First-principles data

Task: estimate the MS2 result for a nanosheet of Bi5SbSeTe8.
Answer: ionization potential (IP) 5.3 eV

Task: estimate the LDA (VWN) result for Al2SeTe (space group R3m).
Answer: hole conductivity effective mass (directional harmonic mean) 0.312 m0

Task: estimate the PBE+D3(BJ) result for MgPbSSe (space group P-6m2) (same cell size and shape as PbCdSSe).
Answer: effective mass of electrons 0.40 m0

Q: What does DFT-PBE give for GeSi (space group P-3m1) (remark: doubtful: the gap is so narrow that the bands may be crossed or inverted)?
A: The calculated smallest valence-to-conduction band gap at the same k-point is 0.024 eV.

Q: What does DFT-PBEsol give for Co6Ge6Zr (space group P6/mmm) (+3% biaxial (0001) strain at constant perpendicular cell length)?
A: The electronic density of states near the Fermi level (within about 0.4 eV) is 0.848 states/eV per atom.

Q: What does DFT-PBEsol give for Sn3GeSi2N8 (space group Pm)?
A: The calculated smallest valence-to-conduction band gap at the same k-point is 1.031 eV.

Q: What does DFT-PBEsol give for AgGaS2 (silver gallium disulfide) (space group I-42d) (same cell size and shape as AgGaSe2)?
A: The compression modulus is 32 GPa.
Experimentally, unstrained AgGaS2 (chalcopyrite, I-42d) has a bulk modulus of 67 GPa.

Task: estimate the DFT-r2SCAN result for Ba2Hf3O9Pb (space group P4/mmm) (under 5 GPa pressure).
Answer: effective mass of electrons 0.87 m0

Task: estimate the DFT-PBE result for BiPd (space group P63/mmc).
Answer: electronic density of states near the Fermi level (within about 0.2 eV) 0.468 states/eV per atom and average band velocity magnitude at EF 8.488 10⁵ m/s

Q: What does DFT-PBE give for InN (indium mononitride) (remark: without LO-TO splitting)?
A: The highest Γ-point phonon frequency is 544 1/cm.
In the lab, InN (F-43m) shows a highest zone-centre phonon of 457 cm⁻¹ (film, Raman scattering).

Task: estimate the SCAN result for MoSe3TaTe (space group P3m1) (remark: doubtful: it includes the strain energy of another functional's geometry).
Answer: E_form -0.6 eV per atom

Task: estimate the PET-MAD-S 1.6+D3(BJ) (machine-learned potential) result for HfS4Ti (space group P-3m1) (remark: without LO-TO splitting).
Answer: highest Γ-point phonon frequency 375 1/cm

Q: What does DFT-r2SCAN give for BiLi2NbO6 (space group Fm-3m)?
A: The effective mass of electrons is 0.27 m0.

Task: estimate the DFT-r2SCAN result for Pb8Se7Te (space group C2/m) ((100) in-plane biaxial strain of +1%).
Answer: calculated band gap 0.6 eV

Task: estimate the revTPSS result for CaCl4Pb (space group P4/nmm).
Answer: calculated smallest valence-to-conduction band gap at the same k-point 3.606 eV

Q: What does DFT-PBEsol give for AlGaN4Y2 (space group R3m)?
A: The atomic volume is 12 Å3/atom.